Calculated properties

Ga1 La2 Ni1 O6 (P21/c, #14) was studied in r2SCAN+U, where its mean atomic volume equals 12 Å^3/atom.
Within r2SCAN meta-GGA, RbTaS3 (Pna21) is found to have a mean atomic volume of 29 Å^3/atom.
Within r2SCAN meta-GGA, CsReN2S (Pbcm) is found to have a mean atomic volume of 28 Å^3/atom.
double perovskite La2MgTiO6 was studied in r2SCANh, where its mean atomic volume equals 12 Å^3/atom. When it is measured, the volume is 12.10 Å³/atom (diffraction).
Ge1 Nb1 Sn4 Th3 (P-31m, #162) was studied in r2SCAN meta-GGA, where its mean atomic volume equals 26 Å^3/atom.
F3 Nb2 O2 (C2/c, #15) was studied in r2SCAN meta-GGA, where its mean atomic volume equals 13 Å^3/atom. Experimentally, it has a volume of 12.79 Å³/atom (296 K, diffraction).
Within r2SCAN meta-GGA, high-pressure hexagonal Li2CO3 is found to have a mean atomic volume of 8 Å^3/atom. As measured, Li2CO3 (C2/c) has a volume of 9.74 Å³/atom (diffraction).
Within DFT (PBE), Al2 Ce1 Ir3 (P6/mmm, #191) is found to have a mean atomic volume of 17 Å^3/atom.